Measurements on TaNi2Te2 (Pnma) find a volume of 19.68 Å³/atom (diffraction). Calculations on TaNi2Te2 in Pnma, No. 62 with r2SCAN+rVV10 yield an average volume per atom of 19.8 Å³ per atom. Calculations on KFeB3As in I4/mmm, No. 139 with r²SCAN yield an average volume per atom of 13.9 Å³ per atom. Calculations on BaYCuO3 in C2/c with r²SCAN yield an average volume per atom of 17.7 Å³ per atom. Calculations on Hf2Ti3Co2Pd13 in P4/mmm, No. 123 with r²SCAN yield an average volume per atom of 14.8 Å³ per atom.